Simulation summary

InSb₂S₄F, magnesium substitutional on antimony (MgSb) (5-fold site) in a sheet, on 1 of 8 sublattice sites
functional: HSE06
substitution energy: -1.38 eV

Sc₅HfN₆ [C2/m]
functional: r2SCAN+SOC
remark: doubtful: it includes the strain energy of another functional's geometry
ΔHf: -2.21 eV/atom

Hg₂Zn₃SeTe₄ [Cm]
functional: HSE06
computed band-gap energy: 0.54 eV

Ir2W2PO9 [P1], close pair
functional: vdW-DF3-opt2
electronic DOS in a window of about ±0.4 eV centered on the Fermi energy: 0.279 states/eV per atom

NaTePO₅ [P1̄], nitrogen substitutional on oxygen (NO) (site 5 of 5), on 1 of 20 sublattice sites
functional: PBEsol
substitution energy: 4.65 eV

LT-TiPtGe, scandium substitutional on germanium (ScGe), on 1 of 8 sublattice sites
functional: PBEsol
net μ_spin per cell: 0.998 Bohr magnetons
max. atomic spin moment ms: 0.267 Bohr magnetons

Cd₃ZnTe₄ [I4̄2m], antimony substitutional on cadmium (SbCd) (site 1 of 2), on 1 of 12 sublattice sites
functional: r2SCAN
remark: doubtful: the moment doesn't fit the electron count, so bands are partly filled on this k-mesh
computed widest DOS gap near the Fermi level EF: 0.201 eV
computed energy separation between the highest filled and lowest empty states: 0.000 eV

yttrium orthovanadate (YVO₄) [I4₁/amd]
functional: M05
computed band-gap energy: 5.49 eV
measured: band gap = 3.8 eV (zircon, single crystal, optical absorption and reflectance)

NbWS3Se, Bi substituting for Se in a sheet, 1 in 6
functional: HSEsol+SOC
electronic DOS in a window of about ±0.4 eV centered on the Fermi energy: 0.270 states/eV per atom

LuScMn₄C₄ [F222]
functional: PBEsol
cell volume per atom: 10.6 Å3/atom

tialite (aluminum titanate), carbon substitutional on oxygen (CO) (next to 3 Al and 1 Ti), on 1 of 30 sublattice sites
functional: PBEsol
computed widest DOS gap near the Fermi level EF: 1.164 eV
computed energy separation between the highest filled and lowest empty states: 1.164 eV

BeAg₂I₄ [I4̄2m]
functional: HSE06
computed smallest direct gap: 3.593 eV